First-principles data

PbTlLi2 in Fm-3m, cubic, at the lattice parameters of Li2CdPb by DFT-PBE → shear modulus (Hill average) 16.81 GPa, Young's modulus (Hill average) 44.74 GPa, elastic constant C11 57.80 GPa, elastic constant C12 37.15 GPa, elastic constant C44 23.31 GPa, Poisson's ratio (Hill average) 0.331
AgNbSi2 in P4/nmm, tetragonal by PET-OMAD-S (machine-learned potential) (remark: without LO-TO splitting) → top optical phonon 336 cm⁻¹
WSnO5 in Amm2, orthorhombic by PET-OMat-S (machine-learned potential) → volume 14.6 Å³ per atom
Au2BiScO4 in P-3m1 by DFT (r2SCAN) → hole mass (harmonic mean over directions) 1.419 m_e
tin dioxide (SnO2) in Fddd, orthorhombic by DFT-PBE → volume 23.6 Å³ per atom [experimental value: SnO2 (P42/mnm): volume 11.92 Å³/atom (diffraction)]
CuPt-ordered In0.5Ga0.5Sb by DFT-PBE → volume 33.3 Å³ per atom
NbBiBa2O6 in P4/mmm, tetragonal, P = 7.5 GPa by DFT (r2SCAN) → lattice constant a 4.221 Å, lattice constant c 8.417 Å, density 7.447 g/cm³, mean distance to the nearest neighbour 2.221 Å
ordered Ge0.5Si4.5C in Cm, monoclinic, (010) in-plane biaxial strain of +1.5% by PET-OMAD-S (machine-learned potential) → volume 16.8 Å³ per atom
Ti3Hg in Pm-3m, cubic by PBE+SOC (remark: doubtful: it includes the strain energy of another functional's geometry) → energy of formation -0.29 eV per atom
ScZnAlO4 in R3m, +2% biaxial strain in the (0001) plane by DFT (r2SCAN) → volume 11.0 Å³ per atom
Cd5MgS6 in P31m, trigonal, uniaxial [0001] strain of +3% by PET-OMat-S (machine-learned potential) → energy relative to the unstrained cell 4.438 meV/atom, uniaxial stress, positive in tension 1.923 GPa
ordered Sn0.625Ge0.375 in P-43m, cubic by GFN1-xTB (tight binding) → volume 29.6 Å³ per atom
ordered Sn0.25Si0.75C in Amm2, orthorhombic, uniaxial [100] strain of +1.6% by SevenNet-l3i5 (machine-learned potential) → volume 11.9 Å³ per atom
α-Ga2O3 in R-3c by DFT (LDA) → energy of formation -2.19 eV per atom [experimental value: Ga2O3 (β, monoclinic, C2/m): formation enthalpy -1089.1 kJ/mol]
ordered Hf0.25Zr0.75O2 in C222, orthorhombic by r2SCAN+D3(BJ)-ATM (remark: doubtful: it includes the strain energy of another functional's geometry) → energy of formation -3.73 eV per atom
LiH2N in P42/ncm by PBE+D3(BJ) → static permittivity 6.4
Ti2ZrHfSi4 in Pmmm, orthorhombic by DFT-PBE → density of states within about 0.2 eV of the Fermi level 0.545 states/eV per atom
rock-salt silver iodide by GW (G0W0 from PBE) → calculated smallest direct gap 3.754 eV [experimental value: AgI (wurtzite, P63mc): band gap 2.8 eV (300 K)]
ordered CdS0.5Se0.5 in P4/nmm, tetragonal by rev-vdW-DF2 → volume 21.8 Å³ per atom
AlBaSiH in P3m1, trigonal, (0001) in-plane biaxial strain of -0.8% by PET-MAD-S 1.6 (machine-learned potential) → energy relative to the unstrained cell 1.083 meV/atom, mean in-plane stress, positive in tension -1.034 GPa
CuNiCo in P3m1, trigonal, uniaxial [11-20] strain of -1.6% by MACE-MPA-0 (machine-learned potential) → volume 11.2 Å³ per atom
ZrZnK2O4 in F-43m, cubic, P = 6 GPa by PBEsol+U → volume 19.2 Å³ per atom
NiPdGe2 in Pmn21, orthorhombic, +4.5% [001] uniaxial strain, lateral dimensions fixed by DFT-PBE → density of states within about 0.2 eV of the Fermi level 0.316 states/eV per atom
B2 TiPt in Pm-3m by DFT (r2SCAN) (remark: doubtful: it includes the strain energy of another functional's geometry) → energy of formation -0.83 eV per atom